Simulation summary

Calculations on orthorhombic TaTiGe2Si2 (space group F222) with PBEsol yield a density of states within about 0.2 eV of the Fermi level of 0.282 states/eV per atom.

Calculations on scheelite calcium tungsten oxide (biaxially strained by -2% in the (001) plane) with PBE yield a mean electron effective mass of 3.22 m_e.

Calculations on monoclinic ZnCdCu2O4 (space group Pm) with PBEsol yield a density of states within about 0.2 eV of the Fermi level of 0.759 states/eV per atom.

With SevenNet-l3i5 (machine-learned potential), we obtain for orthorhombic LiNa2S3 (space group Amm2) (biaxially strained by -2% in the (001) plane) an energy relative to the unstrained cell of 2.709 meV/atom and a mean in-plane stress, positive in tension of -1.059 GPa.

Calculations on tetragonal NbTaK2O6 (space group P4/mmm) (biaxially strained by +2% in the (001) plane) with PBEsol yield a strain normal to the (001) plane of -0.662 %.

Calculations on monoclinic NbTaK6Se16 (space group C2) (biaxially strained by -2% in the (001) plane) with PBE yield a volume of 31 Å³/atom.

With rVV10, we obtain for rhombohedral SnSi6Ge7 (space group R3) (biaxially strained by +1.6% in the (0001) plane) (remark: doubtful: the gap is so narrow that the bands may be inverted) a hole mass (harmonic mean over directions) of 0.101 m_e.

Calculations on tetragonal Cs2PdCl4 (cesium tetrachloropalladate(II)) (space group P4/mmm) with PBEsol yield a formation energy of -1.5 eV/atom.

With non-SCC DFTB (tight binding), we obtain for orthorhombic SiO2 (silicon dioxide) (space group Imma) (biaxially strained by -0.8% in the (100) plane) a lowest optical phonon at the zone centre (negative if imaginary) of -93.52 cm⁻¹.

With r2SCAN, we obtain for V3Mn9O16 (space group C2) a largest spin moment on one atom of 4.430 μB.

Calculations on CsCl-type nickel monoaluminide with r2SCAN yield a density of states within about 0.2 eV of the Fermi level of 0.381 states/eV per atom.

With PBEsol, we obtain for rhombohedral TaTiC2 (space group R-3m) (biaxially strained by -3% in the (0001) plane) a strain normal to the (0001) plane of 1.964 %.

Calculations on SbBN2 (space group P-6m2) (on the lattice of AlBN2) with rev-vdW-DF2 yield a mean distance to the nearest neighbour of 1.659 Å and a mean distance from the Sb site to its 3 nearest neighbours of 1.659 Å.

With r2SCAN, we obtain for tetragonal Cu2SiO4 (space group I-42m) (remark: not the ground state) a lattice constant a of 5.072 Å, a lattice constant c of 6.218 Å, a density of 4.550 g/cm³ and a mean distance to the nearest neighbour of 1.727 Å.

With PBEsol, we obtain for tetragonal Sn2Mg3O5 (space group I4/mmm) a hole mass (harmonic mean over directions) of 0.860 m_e.

With MACE-MPA-0 (machine-learned potential), we obtain for trigonal ZnMnTe2 (space group P-3m1) a formation energy of -0.2 eV/atom.

With RPBE, we obtain for RuFe2Ni (space group P4/mmm) (+1% uniaxial strain along [001]) a net magnetic moment of 1.3 μB/atom.

Calculations on hexagonal WSSe (space group P-6m2) (external pressure of 1 GPa) with HSE06@PBE yield a calculated band gap of 1.2 eV. When WSSe (P3m1) is measured, the optical gap is 1.89 eV (film, 1 layer, 4 K, reflectance contrast and photoluminescence).

With PBE+U, we obtain for tetragonal Fe2CuF6 (space group P42/mnm) a largest spin moment on one atom of 3.810 μB.

With r2SCAN, we obtain for trigonal SnVSe4 (space group P-3m1) (shear strain of +3.6% between the [1-100] and [0001] directions) a density of states within about 0.2 eV of the Fermi level of 0.421 states/eV per atom, a spin polarisation near the Fermi level of 69.17 % and a largest spin moment on one atom of 1.542 μB.

With PBE, we obtain for orthorhombic SnZrPb2O6 (space group Pmm2) (biaxially strained by +1% in the (001) plane) a mean electron effective mass of 0.45 m_e.

With PBEsol, we obtain for monoclinic W2ZnMgO8 (space group P2) (remark: doubtful) a hole mass (harmonic mean over directions) of 2.362 m_e.

With r2SCAN+D3(BJ), we obtain for tetragonal Hf2CTe2 (space group I4/mmm) a volume of 26 Å³/atom.

With PBE, we obtain for tetragonal VBiCa2O6 (space group I4/m) a formation energy of -2.2 eV/atom.